DFT results

When HfZr3In2 (P-3m1) is calculated with r2SCAN meta-GGA, the volumetric mass density is 8.511 g/cm^3, the mean nearest-neighbour distance is 2.948 Å, the a-axis length is 5.046 Å, the unit cell dimension c is 6.034 Å, the Zr–neighbour distance averaged over the 11 closest atoms is 3.166 Å and the Hf–neighbour distance averaged over the 11 closest atoms is 3.229 Å. When InGaS3 (Cmc21) is calculated with r2SCAN+D3(BJ), the volumetric mass density is 4.188 g/cm^3, the mean nearest-neighbour distance is 2.327 Å, the a-axis length is 3.763 Å, the lattice parameter b is 19.23 Å, the unit cell dimension c is 6.154 Å and the S–neighbour distance averaged over the 2 closest atoms is 2.390 Å. As measured, it has a = 3.811, b = 19.06, c = 6.194 Å (on the paper's own axes). When NiLa3O (Pm-3m, No. 221) is calculated with r2SCAN meta-GGA, the volumetric mass density is 6.713 g/cm^3, the mean nearest-neighbour distance is 2.682 Å, the a-axis length is 4.954 Å and the mean distance d_avg of the 12 nearest atoms from the Ni site is 3.503 Å. We ran r2SCAN meta-GGA on ordered HgS0.75Te0.25 (Pmn21, No. 31) and found that its volumetric mass density is 7.555 g/cm^3, its mean nearest-neighbour distance is 2.600 Å, its a-axis length is 8.591 Å, its lattice parameter b is 7.449 Å, its unit cell dimension c is 7.049 Å and its Te–neighbour distance averaged over the 4 closest atoms is 2.817 Å. When PdAuCu2 (R3m, No. 160) is calculated with r2SCAN meta-GGA, the volumetric mass density is 12.68 g/cm^3, the mean nearest-neighbour distance is 2.568 Å, the a-axis length is 2.759 Å, the unit cell dimension c is 25.66 Å and the mean distance d_avg of the 12 nearest atoms from the Pd site is 2.752 Å. We ran r2SCAN meta-GGA on In2AuAlSb2P2 (P1, No. 1) and found that its volumetric mass density is 5.987 g/cm^3, its mean nearest-neighbour distance is 2.499 Å, its a-axis length is 5.716 Å, its lattice parameter b is 6.612 Å, its unit cell dimension c is 6.705 Å and its mean distance d_avg of the 4 nearest atoms from the Au site is 2.724 Å. We ran DFT (PBEsol) on BaFe2Sb2 (I4/mmm, No. 139) (remark: not the ground state) and found that its volumetric mass density is 7.210 g/cm^3, its mean nearest-neighbour distance is 2.739 Å, its a-axis length is 4.382 Å, its unit cell dimension c is 11.81 Å and its mean distance d_avg of the 4 nearest atoms from the Fe site is 2.545 Å. When WMn2 (Fd-3m, No. 227) is calculated with r2SCAN meta-GGA, the volumetric mass density is 13.39 g/cm^3, the mean nearest-neighbour distance is 2.479 Å, the a-axis length is 6.629 Å and the mean distance d_avg of the 6 nearest atoms from the Mn site is 2.344 Å.